First-principles data

Compound & Space group & System & experiment & Method & Remark & Highest zone-center phonon frequency [cm-1] \\
\hline
Pd₄Ru₂Sc₃Zr₃ & I4/mmm & - & - & PBEsol & without LO-TO splitting & 261 \\
ordered GeSe₀.₅Te₀.₅ & R3m & +1.5% [11̄00] uniaxial strain & - & LDA & without LO-TO splitting & 210 \\
K₂Rb₃CsAs₂ & P3m1 & -1% [0001] uniaxial strain & - & SevenNet-0 (machine-learned potential) & without LO-TO splitting & 101 \\
Hf3TiRh2 & P4mm & -1.5% biaxial strain in the (001) plane & - & r²SCAN & without LO-TO splitting & 272 \\
Nb6PtAl & Pm-3 & - & - & PET-MAD-S 1.6 (machine-learned potential) & without LO-TO splitting & 273 \\
enargite-type Cu₃PS₄ & - & -0.5% (010) biaxial strain & unstrained Cu3PS4 (Pmn21): highest zone-centre phonon = 539 cm⁻¹ (298 K, A' mode, IR and Raman) & PBEsol & without LO-TO splitting & 494 \\
ordered Zr₂.₅Ti₀.₅Sn & I4/mmm & - & - & HSE12s & without LO-TO splitting & 202 \\
lithium niobate-type ZnGeO₃ & - & +3.6% [11̄00]/[112̄0] shear strain & - & PBEsol & without LO-TO splitting & 717 \\
In₂Cu₆N & Fm3̄m & - & - & HISS & without LO-TO splitting & 422 \\
chalcopyrite ZnGeAs₂ & - & pressurized to 2 GPa & ZnGeAs2 (I-42d) at ambient pressure: highest zone-centre phonon = 276 cm⁻¹ (room-temperature micro-Raman) & rev-vdW-DF2 & without LO-TO splitting & 267 \\
pyrite-type SnO2 & Pa-3 & - & SnO2 (rutile, P42/mnm): highest zone-centre phonon = 776 cm⁻¹ (single crystal, B2g, Raman) & r²SCAN & without LO-TO splitting & 656 \\
Cu2InFeSe4 & I-42m & - & - & PBEsol & without LO-TO splitting & 268 \\
HgBeGeS₄ & I4̄ & in the BeHgGeSe₄ lattice & - & HSE06 & without LO-TO splitting & 455 \\
CdZnSr₂O₂Se₂ & Cm & - & - & PBEsol & without LO-TO splitting & 503 \\
AuKH₂ & Immm & - & - & PET-OMAD-S (machine-learned potential) & without LO-TO splitting & 1248 \\
Ti4IrAg & P4/mmm & at 2 GPa & - & r²SCAN & without LO-TO splitting & 352 \\
CdLiRbF₆ & P312 & - & - & WC & without LO-TO splitting & 418 \\
ZnCaGeS₄ & I4̄ & - & - & r²SCAN & without LO-TO splitting & 405 \\
NiTiZr & P4/nmm & in the ZrTiPd lattice & - & PBEsol & without LO-TO splitting & 262 \\
Fr2RhF5 & P4/mmm & -2% biaxial strain in the (001) plane & - & PBEsol & without LO-TO splitting & 506 \\
NbAg₃Se₄ & P4̄3m & - & - & PBEsol & without LO-TO splitting & 282 \\
YSc2GaO & P4/mmm & - & - & PBEsol & without LO-TO splitting & 490 \\
Fe₂Pt₅Ni & I4/mmm & (001)-plane biaxial strain: -3.6%, cell clamped out of plane & - & r²SCAN & without LO-TO splitting & 268 \\
HgCu₂SiSe₄ & I4̄2m & -4.5% (001) biaxial strain & - & HSE06 & without LO-TO splitting & 448 \\
Na₃SeO₄H & P4̄3m & - & - & LDA & without LO-TO splitting & 815 \\
Al₂In₂NP₃ & P3m1 & - & - & r²SCAN & without LO-TO splitting & 530 \\
GaAl₂InAs₂Sb₂ & Pm & +1.5% (010) biaxial strain & - & PET-OMAD-S (machine-learned potential) & without LO-TO splitting & 330 \\
Ru₅Ge & P3̄m1 & - & - & PET-OMat-S (machine-learned potential) & without LO-TO splitting & 221 \\
Cu₂GeS₂Se & Imm2 & - & - & MACE-MPA-0 (machine-learned potential) & without LO-TO splitting & 328 \\
YLuO3 & Pnma & - & - & PBEsol & without LO-TO splitting & 649 \\
Pd₃Sr₂ & Immm & - & - & PBEsol & without LO-TO splitting & 193 \\
ZnPbTe₂ & P4̄m2 & - & - & MACE-MPA-0 (machine-learned potential) & without LO-TO splitting & 160 \\